First-principles data

Calculations on AgInSn (space group P3m1) with PET-OMat-S (machine-learned potential) yield a stiffness matrix element C44 of 12.66 GPa, a polycrystalline Poisson's ratio ν (Hill average) of 0.353, an isotropic aggregate V_P of 2.849 km/s, a v_t (polycrystal) of 1.357 km/s and an elastic Debye temperature θ_D of 157.3 K.
Measurements on LaYO3 (Pnma) find a static permittivity of 29 (film, La2O3 and Y2O3 combined 1:1). With GGA-PBE, we obtain for LaYO3 (space group P3m1) a low-frequency dielectric constant of 24.
Calculations on TaMoCSi (space group R3m) with SCAN yield a D(E) averaged from about 0.2 eV below to about 0.2 eV above E_F of 0.776 states/eV per atom and a mean carrier speed at the Fermi energy of 3.906 10⁵ m/s.
With PBE0, we obtain for HfZr2TiO8 (space group I-42m) (uniaxial strain ε = +3% along [100]) a calculated band gap of 5.8 eV.
With GGA-PBEsol, we obtain for SiGe (space group P-3m1) (under biaxial strain of +2.4% in the (0001) plane) a mean atomic volume of 22 Å^3/atom.
With PBE0, we obtain for GeSiO4 (space group P2_1) a calculated lowest direct bandgap of 6.680 eV.
Calculations on InAuSb2 (space group P3m1) with PET-OMat-S (machine-learned potential) yield a lowest zone-centre optic mode frequency (negative when imaginary) of 41.15 cm⁻¹.
With GGA-PBEsol, we obtain for In3Al4P3As4 (space group R3m) (uniaxial strain ε = -0.8% along [0001]) a cell parameter a of 4.076 angstrom, a length of lattice vector c of 69.40 angstrom, a D_calc of 4.215 g/cm³, a mean nearest-neighbour (NN) spacing of 2.450 angstrom, a minimum first-shell coordination distance d_min of P of 2.347 angstrom and a largest P–ligand distance in the first coordination shell of 2.545 angstrom.
When MoSi2 (I4/mmm) is measured, the volume is 13.42 Å³/atom (diffraction). With MACE-MPA-0 (machine-learned potential), we obtain for beta-MoSi2 a mean atomic volume of 13 Å^3/atom.
With DFT-LDA, we obtain for ScAgBr4 (space group P2/m) a formation energy per atom of -1.5 eV atom⁻¹.
With DFT-LDA, we obtain for Na2CaSnO4 (space group C2/m) (under biaxial strain of -1.6% in the (010) plane) an average in-plane stress (tensile positive) of -3.036 GPa.
Calculations on PbCdTe2 (space group P-6m2) with r2SCAN+rVV10 yield a formation energy per atom of -0.2 eV atom⁻¹.
Experiment gives YTaO4 (phase not stated) at ambient pressure a density of 7.5 g/cm³ (Nb-activated phosphor). Calculations on YTaO4 (space group P-4m2) (4.5 GPa) with GGA-PBEsol yield a cell parameter a of 3.534 angstrom, a length of lattice vector c of 5.262 angstrom, a D_calc of 8.435 g/cm³, a mean nearest-neighbour (NN) spacing of 2.095 angstrom, a minimum first-shell coordination distance d_min of Ta of 2.025 angstrom and a largest Ta–ligand distance in the first coordination shell of 2.242 angstrom.
Calculations on InGaP2 (space group Pmn2_1) (uniaxial strain ε = +2% along [100]) with DFT-LDA yield a directional harmonic mean hole mass ⟨1/m_h*⟩⁻¹ of 0.150 m_0.
Measurements on CuScO2 (P63/mmc) find a volume of 12.79 Å³/atom (300 K, diffraction). Calculations on CuScO2 (space group P4/mmm) with MACE-MPA-0 (machine-learned potential) yield a mean atomic volume of 11 Å^3/atom.
Calculations on CaLaMn2O6 (space group Fm-3m) with GGA-PBEsol yield a net spin moment of 0.7 μ_B/atom.